Simulation summary

Zr5AuSn3 (space group P63/mcm)
functional: DFT (PBEsol)
remark: doubtful: it includes the strain energy of another functional's geometry
E_form: -0.7 eV per atom

HfTa2Si6 (space group C222, No. 21)
functional: DFT (PBEsol)
E_form: -0.6 eV per atom

HfZrW3Ti3Si8 (space group Pmm2, No. 25)
functional: PET-MAD-S 1.6 (machine-learned potential)
remark: doubtful: it relaxed to a cell whose proportions differ from the given one's by over 8%
E_form: -0.3 eV per atom

2H-aluminum nitride
functional: PBE+D3(BJ)
remark: doubtful: it includes the strain energy of another functional's geometry
E_form: -1.4 eV per atom
measured: formation enthalpy = -318 kJ/mol (hexagonal, 298.15 K)

Na2ThF6 (space group P-62m)
functional: DFT (PBEsol)
E_form: -3.6 eV per atom

Na2LiTe3 (space group Cmcm, No. 63)
functional: DFT (PBE)
remark: doubtful: it includes the strain energy of another functional's geometry
E_form: -0.7 eV per atom

ZrTi3Re8 (space group P3m1)
functional: DFT (r2SCAN)
E_form: -0.3 eV per atom

Rb2Cd8AsP5 (space group P2/m, No. 10)
functional: DFT (PBE)
E_form: -0.2 eV per atom

ZnGe2O5 (space group Cmcm)
functional: SevenNet-l3i5 (machine-learned potential)
E_form: -1.5 eV per atom

Al2SeS (space group R3m, No. 160)
functional: PBE+D3(BJ)
E_form: -0.8 eV per atom

scandium chloride (ScCl3) (space group R-3, No. 148)
functional: PBE+D3(BJ)
E_form: -2.2 eV per atom
measured: formation enthalpy = -944.8 kJ/mol (298.15 K)

NaCl-type tin arsenide
functional: SevenNet-0 (machine-learned potential)
E_form: -0.1 eV per atom

GaAl4P5 (space group Imm2, No. 44)
functional: PBEsol+D3(BJ)
remark: doubtful: it includes the strain energy of another functional's geometry
E_form: -0.5 eV per atom

TaMoSe4 (space group Pmmn, No. 59), sheet, number of layers: 1
functional: PBE+D3(BJ)
E_form: -0.6 eV per atom

In2GaAlSb4 (space group Cm, No. 8)
functional: DFT (PBEsol)
E_form: -0.1 eV per atom

GaAl3PAs3 (space group Cm, No. 8)
functional: PBE+D3(BJ)
remark: doubtful: it includes the strain energy of another functional's geometry
E_form: -0.4 eV per atom

copper(II) selenide (CuSe) (space group Pmmn, No. 59)
functional: PBE+D3
remark: doubtful: it includes the strain energy of another functional's geometry
E_form: 0.0 eV per atom
measured: CuSe (P63/mmc): formation enthalpy = -41 kJ/mol (298 K, thermochemical tables)

SiGe2N4 (space group P2_1/m, No. 11)
functional: WC
remark: doubtful: it includes the strain energy of another functional's geometry
E_form: -0.6 eV per atom

Sn2SiGeO8 (space group Immm)
functional: DFT (LDA)
E_form: -2.2 eV per atom

HfZr2CN2 (space group Immm, No. 71)
functional: SevenNet-l3i5 (machine-learned potential)
E_form: -1.5 eV per atom

WMo6 (space group R-3, No. 148)
functional: SevenNet-0 (machine-learned potential)
E_form: 0.0 eV per atom

MgPb4SnS6 (space group P2/m, No. 10)
functional: DFT (PBE)
E_form: -0.6 eV per atom

TiHf2NbO8 (space group C2/m, No. 12)
functional: DFT (r2SCAN)
remark: doubtful: it includes the strain energy of another functional's geometry
E_form: -3.3 eV per atom

TiNbAlC (space group P-6m2)
functional: MACE-MPA-0 (machine-learned potential)
E_form: -0.7 eV per atom